## Ba4PtLi (space group C2/m)
DFT-PBEsol results
remark: without LO-TO splitting
highest Γ-point phonon frequency: 263 1/cm

## CO2-III, biaxial ε∥ = +2.25%, (010) plane
rVV10 results
remark: without LO-TO splitting
highest Γ-point phonon frequency: 2294 1/cm
experiment: CO2 (alpha-CO2 (cubic), Pa-3): highest zone-centre phonon 2344 cm⁻¹ (film, 65 K, infrared transmission spectroscopy)

## Cr6AlP (space group Pm-3)
DFT-HSE06 results
remark: without LO-TO splitting
highest Γ-point phonon frequency: 452 1/cm

## orthorhombic BiSbTe (space group Pnma, orthorhombic)
vdW-DF2 results
remark: without LO-TO splitting
highest Γ-point phonon frequency: 157 1/cm

## antiperovskite La3InN (space group Pm-3m, cubic)
AM05 results
remark: without LO-TO splitting
highest Γ-point phonon frequency: 313 1/cm

## monoclinic C30H10F6N2O4S2 (space group P21/c, monoclinic), 4 GPa
rVV10 results
remark: doubtful: the cell isn't fully relaxed; without LO-TO splitting
highest Γ-point phonon frequency: 3215 1/cm

## rhombohedral Pb3CdSe2Te2 (space group R-3m, rhombohedral)
GFN1-xTB (tight binding) results
remark: without LO-TO splitting
highest Γ-point phonon frequency: 171 1/cm

## cubic intermetallic Ru5Co3 (space group Im-3m, cubic)
DFT-PBEsol results
remark: doubtful; without LO-TO splitting
highest Γ-point phonon frequency: 258 1/cm

## monoclinic zirconium gallium fluoride ZrGa2F8 (space group C2/m, monoclinic)
PET-MAD-S 1.6 (machine-learned potential) results
remark: without LO-TO splitting
highest Γ-point phonon frequency: 622 1/cm

## Al2TaC2 (space group Immm)
DFT-HSE06 results
remark: without LO-TO splitting
highest Γ-point phonon frequency: 709 1/cm

## tetragonal In2GaPBi2 (space group I-4m2, tetragonal)
DFT-PBEsol results
remark: without LO-TO splitting
highest Γ-point phonon frequency: 266 1/cm

## MgCdY6Zn4 (space group P4/mmm)
DFT-PBEsol results
remark: without LO-TO splitting
highest Γ-point phonon frequency: 217 1/cm